{"formula": "monoclinic Br4MgPb", "sg": "P2/m, monoclinic", "case": "isolated sheet, 2-layer stack", "xc": "r2SCAN+D3(BJ)", "harmonic mean of the directional hole effective masses [m_0]": 0.818}
{"formula": "monoclinic ordered Hf0.5Ti0.5Pd2O6", "sg": "C2/m, monoclinic", "xc": "SCAN", "remark": "doubtful: it includes the strain energy of another functional's geometry", "formation energy per atom [eV atom⁻¹]": -1.6}
{"formula": "O′3-type Co2Na3O6Sb", "case": "(010) face, d_slab = 9.1 Å", "xc": "HSE06", "electron affinity (EA) [eV]": 1.9}
{"formula": "Hf2MoPtSi2", "sg": "Pmn21", "case": "(110) surface, 9.7 Å film", "xc": "r2SCAN", "surface energy γ [J/m^2]": 2.3}
{"formula": "monoclinic As2O3", "sg": "C2, monoclinic", "case": "isolated sheet, 2-layer stack", "xc": "HSE06+D3", "E_vac − E_VBM [eV]": 6.6}
{"formula": "tetragonal NiPt", "sg": "I41/amd, tetragonal", "case": "(001) face, d_slab = 5.7 Å", "xc": "LDA", "near-Fermi-level density of states (DOS, window half-width ≈ 0.2 eV) [states/eV per atom]": 1.865, "near-E_F spin polarization [%]": -30.38, "max. atomic spin moment m_s [μB]": 0.650, "magnetocrystalline anisotropy per atom (positive favours an easy axis over an easy plane) [meV atom⁻¹]": -1.125, "magnetocrystalline anisotropy energy per unit film area (positive for an easy axis) [mJ/m²]": -8.097, "orbital moment of the most magnetic element [μB]": 0.013}
{"formula": "tetragonal IrTa", "sg": "I41/amd, tetragonal", "xc": "PBEsol", "volume [Å3/atom]": 16, "measured": "IrTa (Pmma): volume = 15.47 Å³/atom (diffraction)"}
{"formula": "hexagonal Au15Pt", "sg": "P-6m2, hexagonal", "xc": "r2SCAN", "near-Fermi-level density of states (DOS, window half-width ≈ 0.4 eV) [states/eV per atom]": 0.307}
{"formula": "orthorhombic Co4Ni3RhRu4", "sg": "Fmm2, orthorhombic", "xc": "PBEsol", "formation energy per atom [eV atom⁻¹]": 0.1}
{"formula": "orthorhombic Mg2RaS3", "sg": "Immm, orthorhombic", "case": "(010) face, d_slab = 10.4 Å", "xc": "r2SCAN", "electron affinity (EA) [eV]": 2.3}
{"formula": "FeMn5", "case": "(010) thin film, about 11 Å thick, with chromium in place of the outermost manganese", "xc": "PBEsol", "remark": "doubtful", "net magnetic moment μ [μ_B/atom]": 0.0}
{"formula": "rhombohedral Ni4Ti3", "sg": "R-3, rhombohedral", "case": "Zr at the Ni position (ZrNi) (8-fold site), 6.25% Zr doping", "xc": "PBEsol", "near-Fermi-level density of states (DOS, window half-width ≈ 0.4 eV) [states/eV per atom]": 0.953}
{"formula": "monoclinic ordered Sr0.75Ca0.25O3", "sg": "C2, monoclinic", "xc": "r2SCAN", "volume [Å3/atom]": 14}
{"formula": "triclinic Cu3Nb2O8", "sg": "P-1, triclinic", "case": "As at the Nb position (AsNb), 1 in every 4 substituted", "xc": "PBEsol", "remark": "not the ground state; doubtful", "near-Fermi-level density of states (DOS, window half-width ≈ 0.4 eV) [states/eV per atom]": 0.283, "total spin magnetic moment of the cell [μB]": 5.59}
{"formula": "tetragonal ordered TaW4.5Mo0.5", "sg": "I4/mmm, tetragonal", "case": "neutral W vacancy (VW) (site 1 of 4), 24-atom supercell, referenced to the pure elements", "xc": "LDA", "remark": "doubtful: it includes the strain energy of another functional's geometry", "energy of formation [eV]": 4.2}
{"formula": "tetragonal Al2AsGaSb2", "sg": "I-4m2, tetragonal", "case": "(100) face, d_slab = 6.4 Å", "xc": "TASK", "computed minimum direct energy gap [eV]": 1.029}
{"formula": "ZrGa2-type Al2Ti", "case": "Pb at the Al position (PbAl) (site 3 of 3), 1 in every 24 substituted", "xc": "PBEsol", "substitutional energy [eV]": 1.4}
{"formula": "Rb5Cl4I", "sg": "C2/m", "case": "(110) surface, 13.4 Å film", "xc": "HSE12", "E_vac − E_VBM [eV]": 6.3}
{"formula": "rhombohedral MgPb3Se2Te2", "sg": "R3m, rhombohedral", "case": "Cl at the Se position (ClSe) (next to 3 Mg and 3 Pb), 1 in every 8 substituted", "xc": "HSE06", "computed largest spacing between adjacent energy levels near the Fermi level [eV]": 0.700, "computed energy gap between occupied and unoccupied states [eV]": 0.000}
{"formula": "β-B4CuO7", "case": "Si at the B position (SiB) (site 2 of 2), 1 in every 16 substituted", "xc": "PBEsol", "computed largest spacing between adjacent energy levels near the Fermi level [eV]": 3.860, "computed energy gap between occupied and unoccupied states [eV]": 0.000}
{"formula": "hexagonal Al5Co2", "sg": "P63/mmc, hexagonal", "case": "Pd at the Al position (PdAl) (next to 6 Al and 6 Co), 1 in every 20 substituted", "xc": "MACE-MPA-0 (machine-learned potential)", "substitutional energy [eV]": 0.1}
{"formula": "tetragonal Mg4Rh5Sc", "sg": "P4/mmm, tetragonal", "case": "(110) face, d_slab = 6.6 Å", "xc": "HSE06", "E_vac − E_F [eV]": 4.3}
{"formula": "monoclinic Mo8NbW2", "sg": "C2/m, monoclinic", "case": "(100) face, d_slab = 16.8 Å", "xc": "PET-OMat-S (machine-learned potential)", "surface energy γ [J/m^2]": 3.4}
{"formula": "monoclinic S2Se5Y5", "sg": "C2/m, monoclinic", "case": "Te at the S position (TeS), 1 in every 6 substituted", "xc": "PBEsol", "near-Fermi-level density of states (DOS, window half-width ≈ 0.4 eV) [states/eV per atom]": 0.212}